Calculations on Ta$_4$NbC$_5$ in No. 166 with PBE yield a ΔE$_f$ of -0.65 eV/atom.

With PBE, we obtain for SnGeSi$_{14}$ in No. 111 a ΔE$_f$ of 0.05 eV/atom.

With r2SCAN, we obtain for HfGe$_3$O$_8$ in No. 139 a mass density of 7.653 g/cc, a mean nearest-neighbor separation of 2.086 Å, a unit-cell parameter a of 4.848 Å, a c-axis lattice parameter of 9.683 Å and a mean distance d$_{avg}$ of the 8 nearest atoms from the Ge site of 2.081 Å.

With PET-MAD-S 1.6 (machine-learned potential), we obtain for Mg2Hg2Se3Te in P3m1 a shear modulus (VRH average) of 13.48 GPa, a modulus of elasticity (Hill average) of 36.69 GPa, an elastic stiffness constant C$_{11}$ of 63.56 GPa, an elastic stiffness constant C$_{12}$ of 36.82 GPa, an elastic stiffness constant C$_{13}$ of 29.74 GPa and an elastic stiffness constant C$_{33}$ of 76.11 GPa.

Calculations on CPb2O6 in C2 with PBEsol yield a mass density of 8.274 g/cc, a mean nearest-neighbor separation of 1.732 Å, a unit-cell parameter a of 8.480 Å, a cell length b of 3.925 Å, a c-axis lattice parameter of 6.362 Å and an angle between the a and c axes of the conventional cell of 98.05 deg.

With r2SCAN+rVV10, we obtain for cubic SrTiO$_3$ in No. 221 (-2% uniaxial strain along [110]) a CBM effective mass of 0.58 mₑ. As measured, SrTiO3 (Pm-3m) has an electron mass of 1.8 mₑ (roughly, a density-of-states mass, at light doping, below 9 K, from the electronic specific heat, on Nb-doped single crystals).

With PBE+D3(BJ), we obtain for Sr$_2$CoO$_2$Br$_2$ in No. 139 a N(E) within ~0.2 eV of E$_F$ of 0.406 states/eV per atom, a spin polarization near E$_F$ of -79.76 % and a largest local magnetic moment (spin contribution) of 2.084 μB.

With PBEsol, we obtain for Sr$_2$ZrGeO$_6$ in No. 38 a CBM effective mass of 0.35 mₑ.

Calculations on HfSi in No. 194 (started as NiAs type) with PBE yield a calculated energy gap of 0.00 eV.

Calculations on B1 GeC with GFN1-xTB (tight binding) yield a N(E) within ~0.2 eV of E$_F$ of 0.478 states/eV per atom and a ⟨v$_F$⟩ of 5.483 10⁵ m/s.

Calculations on Pt3NiGeSi3 in Pm with PBEsol yield a shortest bond length from Ge to its first coordination sphere of 2.383 Å and a largest Ge–ligand distance in the first coordination shell of 2.780 Å.

With r2SCAN, we obtain for layered hexagonal AlN (started as P63/mmc) a ΔE$_f$ of -1.49 eV/atom. Experimentally, AlN (wurtzite, P63mc) has a formation enthalpy of -318.4 kJ/mol (300 K).